PET-OMAD-S (machine-learned potential) gives Sb in P63/mmc (remark: doubtful: it includes the strain energy of another functional's geometry) a relative total energy (R$\bar{3}$m phase taken as zero) of 217.5 meV atom⁻¹.

GFN1-xTB (tight binding) predicts that In5AlP6 in P-4m2 (-1.2% uniaxial strain along [001]) has an energy relative to the unstrained structure of 0.514 meV atom⁻¹ and a stress along the uniaxial loading direction (positive for tension) of -0.533 GPa.

r2SCAN gives Ag$_2$InNbO$_5$ in #99 (remark: doubtful: the gap is so narrow that the bands may be inverted) a m$_h$* (harmonic average over directions) of 2.830 m0.

LDA gives In$_2$AlSb$_3$ in #156 a cell volume per atom of 32 Å³ per atom.

PBEsol gives TiWO$_5$ in #31 a cell volume per atom of 13 Å³ per atom.

rev-vdW-DF2 gives layered hexagonal AlN in P63/mmc (+1.5% biaxial strain in the (10-10) plane, other dimensions held) an energy relative to the unstrained structure of 5.890 meV atom⁻¹ and an average of the two in-plane principal stresses (tension taken as positive) of 6.155 GPa.

rev-vdW-DF2 gives FePC in #166 a formation enthalpy of 0.4 eV per atom.

r2SCAN predicts that Sr2RuSnO6 in P4/mmm (at 8 GPa) (remark: not the ground state) has an average DOS within approximately ±0.2 eV of the Fermi level of 0.178 states/eV per atom.

PBE predicts that ZrSiS in #129 has a K$_0$ of 126 GPa. Experimentally, it has a bulk modulus of 141 GPa (tetragonal PbFCl-type, high-pressure synchrotron XRD).

LDA gives CaTi$_2$SnO$_6$ in #225 (remark: doubtful: it includes the strain energy of another functional's geometry) a formation enthalpy of -3.0 eV per atom.

SCAN gives ZrN in #194 an average DOS within approximately ±0.2 eV of the Fermi level of 0.261 states/eV per atom.

r2SCAN gives CdZn$_5$S$_6$ in #156 a lattice parameter a of 3.854 Å, a c of 19.08 Å, a density ρ of 4.273 g/cm³, an average distance from each atom to its closest neighbor of 2.344 Å, a shortest center-to-vertex distance in the S coordination polyhedron of 2.321 Å and a maximum first-shell bond length around sulfur of 2.529 Å.

PBEsol gives ZrSiC$_2$ in #186 (lattice fixed to that of TiSiC$_2$) an average distance from each atom to its closest neighbor of 1.874 Å and a mean bond length between the Zr site and its 4 nearest neighbours of 2.052 Å.

B3PW91 predicts that wurtzite InAs (biaxial ε$_∥$ = -1.5%, (0001) plane) has a calculated smallest direct gap of 0.537 eV. In the lab, InAs (wurtzite, P63mc) shows a band gap of 0.48 eV (nanostructure, 10 K, polarized photocurrent spectroscopy).

PBEsol predicts that CuSn$_3$ in #123 has a cell volume per atom of 22 Å³ per atom.

B3LYP predicts that InGa5N6 in P3m1 has a calculated smallest direct gap of 2.398 eV.

PBE+D3(BJ) predicts that klockmannite CuSe in P63/mmc has an average DOS within approximately ±0.4 eV of the Fermi level of 0.340 states/eV per atom.

MACE-MPA-0 (machine-learned potential) predicts that BiCu$_2$PS$_2$ in #139 has a lowest zone-centre optic mode frequency (negative when imaginary) of -73.12 cm⁻¹.

GFN1-xTB (tight binding) gives rock-salt InN a K$_0$ of 126 GPa. In experiments on it, the bulk modulus is 163 GPa (rock-salt, high-pressure phase, zero-pressure value, energy-dispersive XRD).

PBEsol gives C14 TiFe$_2$ (uniaxial strain ∥ [11$\bar{2}$0]: +2%) a mean transverse strain ε$_{trans}$ of -0.628 %.

PET-MAD-S 1.6 (machine-learned potential) gives ZrV$_5$CN$_5$ in #156 (remark: without LO-TO splitting) a top zone-centre optical mode of 759 cm⁻¹.

PBEsol gives L12 HfRh$_3$ (external pressure of 20 GPa) (remark: without LO-TO splitting) a top zone-centre optical mode of 251 cm⁻¹.

PBE+D3(BJ) predicts that InSe in #160 has a lowest zone-centre optic mode frequency (negative when imaginary) of 38.82 cm⁻¹.

PBEsol predicts that Hg$_3$S$_2$Se in #157 has a calculated VBM–CBM gap of 0.0 eV.